DFT results

Task: estimate the BLYP result for the (010) surface of In2GaAlN4 (Cm) (5.0 Å film).
Answer: electron affinity χ 4.25 eV

Task: estimate the GGA-PBEsol result for monoclinic dicopper tin trisulfide.
Answer: V/N 19.5 Å³ per atom
In the lab, it shows a volume of 20.11 Å³/atom (diffraction).

Q: What does HSE06@PBE give for GeSi2O6 (C2, no. 5)?
A: The theoretical largest energy gap near the Fermi level is 6.686 eV and the theoretical E_gap (HOMO-LUMO) is 6.686 eV.

Task: estimate the r2SCAN meta-GGA result for aluminum niobate (I-4m2, no. 119).
Answer: theoretical largest energy gap near the Fermi level 2.110 eV and theoretical E_gap (HOMO-LUMO) 2.110 eV

Q: What does r2SCAN meta-GGA give for the Sc3Al2N5(100) surface (C2/m, no. 12) (thickness t = 13.2 Å)?
A: The average nearest-neighbor distance is 2.031 Å, the extent of the slab's atomic coordinates along the surface normal is 12.08 Å and the minimum nearest-neighbour distance is 1.846 Å.

Q: What does MACE-MPA-0 (machine-learned potential) give for the neutral In_i defect in ScInN2 (P-6m2, no. 187) (relative to the pure elements, supercell of 32 atoms)?
A: The defect formation enthalpy ΔHf is 5.60 eV.

Q: What does Stillinger-Weber (force field) give for CdZnTeSe (R3m, no. 160)?
A: The V/N is 28.1 Å³ per atom.

Q: What does r2SCAN meta-GGA give for the Te_S defect in Zn2SSe (P-4m2, no. 115) (substituted fraction x = 1/8)?
A: The substitutional energy is 1.06 eV.

Q: What does GGA-PBEsol give for the Ga2AlP2As(010) surface (Cm, no. 8) (thickness t = 3.9 Å)?
A: The theoretical band gap Eg is 1.79 eV.

Task: estimate the GGA-PBEsol result for a neutral Co vacancy in TaNbCo4 (F-43m) (24-atom cell, from the pure elements).
Answer: defect formation enthalpy ΔHf 2.32 eV

Q: What does revPBE give for a neutral Y vacancy in YAl3O6 (R3) (40-atom cell, from the pure elements) (remark: doubtful: it includes the strain energy of another functional's geometry)?
A: The defect formation enthalpy ΔHf is 11.79 eV.

Task: estimate the GGA-PBEsol result for the Ni2GeSi(010) surface (P2_1/m, no. 11) (thickness t = 5.1 Å).
Answer: density of states within about 0.2 eV of the Fermi energy 0.505 states/eV per atom

Task: estimate the GGA-PBEsol result for a (0001)-oriented slab of Al3Ni2 (with a thickness of about 10 Å).
Answer: work function 4.08 eV

Task: estimate the GGA-PBE result for the SnGe2S3(11-20) surface (P3m1, no. 156) (thickness t = 7.7 Å).
Answer: valence band maximum below the vacuum level 4.70 eV

Q: What does SevenNet-l3i5 (machine-learned potential) give for Cs2AgTiF6 (Fm-3m, no. 225)?
A: The V/N is 22.6 Å³ per atom.

Task: estimate the GGA-PBEsol result for the beta-cesium chromium trichloride(010) surface (thickness t = 7.1 Å) (remark: not the ground state).
Answer: max. atomic spin moment ms 3.312 μB